Simulation summary

We ran r2SCAN meta-GGA on ordered Sn0.25Ge0.375Si0.375 (space group Cm, no. 8) (+1.6% uniaxial strain along [001]) and found that its longest center-to-vertex distance in the Sn coordination polyhedron is 2.724 angstrom. When TaVSe5 (space group Pm, no. 6) is calculated with PET-OMAD-S (machine-learned potential) (remark: doubtful: it relaxed to a cell whose proportions differ from the given one's by over 8%), the bulk elastic modulus is 10 GPa. We ran PBE+U on FeCo3P4O16 (space group Pm, no. 6) and found that its highest spin moment of any atom is 4.330 Bohr magnetons. When α-quartz-type aluminum phosphate is calculated with DFT (PBEsol), the me* is 0.51 m_e. We ran PET-OMat-S (machine-learned potential) on ordered KTa0.5Nb0.5O3 (space group R3m, no. 160) (-1.5% biaxial strain in the (0001) plane) and found that its elastic strain energy is 5.340 meV atom⁻¹ and its average in-plane normal stress (+ tensile, − compressive) is -4.380 GPa. When PbSe (space group Cmcm) (+1.2% uniaxial strain along [100]) is calculated with GFN1-xTB (tight binding) (remark: doubtful: it relaxed to a cell whose proportions differ from the given one's by over 8%; without LO-TO splitting), the maximum zone-center phonon frequency (no LO-TO splitting) is 188 cm-1. We ran TPSS on Sr3Ru2O7 (space group I4/mmm) and found that its net magnetic moment μ is 0.34 Bohr magnetons per atom. We ran MACE-MPA-0+D3(BJ) (machine-learned potential) on Sr2HfSnO6 (space group P4/mmm) (at 5 GPa) and found that its average volume per atom is 13.4 Å³ per atom. We ran PET-OMat-S (machine-learned potential) on Ta3NiSi4 (space group Pm) (remark: without LO-TO splitting) and found that its maximum zone-center phonon frequency (no LO-TO splitting) is 455 cm-1. We ran optB88-vdW on a freestanding sheet of GeBi2Te4 (+1.6% biaxial strain in its plane) and found that its calculated minimum direct band gap is 0.562 eV. We ran DFT (PBEsol) on Sc4Te3 (space group R-3m, no. 166) and found that its average DOS within approximately ±0.2 eV of the Fermi level is 0.758 states/eV per atom. When ordered Mg0.5Zn0.5Al2O4 (space group F-43m, no. 216) (+1.5% biaxial strain in the (111) plane) is calculated with HSE06@PBE, the calculated VBM–CBM gap is 6.05 eV. We ran r2SCAN meta-GGA on YAl2 (space group Fd-3m) (-0.5% biaxial strain in the (001) plane) and found that its calculated VBM–CBM gap is 0.00 eV. Experiment gives unstrained YAl2 (Fd-3m) a band gap of 0 eV (a metal, no gap). We ran PBE+U on Gd6Ti2B5 (space group R-3m) and found that its net magnetic moment μ is 3.58 Bohr magnetons per atom. When a sheet of SnS (+3% biaxial strain in its plane) is calculated with r2SCAN meta-GGA (remark: doubtful: it relaxed to a cell whose proportions differ from the given one's by over 8%; without LO-TO splitting), the maximum zone-center phonon frequency (no LO-TO splitting) is 320 cm-1. When Lu2GaScO6 (space group P-6m2, no. 187) (+4.5% uniaxial strain along [1-100], other dimensions held) is calculated with DFT-LDA, the directionally averaged hole effective mass (harmonic mean) is 1.341 m_e, the elastic strain energy is 19.80 meV atom⁻¹ and the stress along the uniaxial loading direction (positive for tension) is 11.63 GPa. We ran PW91 on Mo4N3 (space group I4/mmm, no. 139) and found that its average DOS within approximately ±0.2 eV of the Fermi level is 0.889 states/eV per atom. We ran r2SCAN meta-GGA on CdHgSSe (space group R3m) (-1.5% uniaxial strain along [0001]) and found that its frequency of the lowest Γ-point optical mode (negative values denote imaginary frequencies) is 24.24 cm-1. When Cr2SbBi (space group P-6m2) is calculated with DFT (PBE), the E_form is 0.26 eV/atom. We ran HSE06@PBE on cubic gallium phosphide and found that its calculated VBM–CBM gap is 2.25 eV. In the lab, GaP (F-43m) shows a band gap of 2.26 eV (cubic, 300 K). We ran r2SCAN meta-GGA on TiTaNb2Ni8 (space group R3m, no. 160) and found that its E_form is -0.22 eV/atom. When IrPt2TiSi4 (space group Pm, no. 6) is calculated with revPBE (remark: doubtful: it includes the strain energy of another functional's geometry), the E_form is -0.57 eV/atom. We ran r2SCAN meta-GGA on ordered Sr0.5Ca0.5ZrO3 (space group Cmmm, no. 65) and found that its E_form is -3.54 eV/atom. We ran r2SCAN+D3(BJ) on GeSiAs2O (space group Cc) (on the lattice of GeSiSb2O) and found that its directionally averaged hole effective mass (harmonic mean) is 0.786 m_e.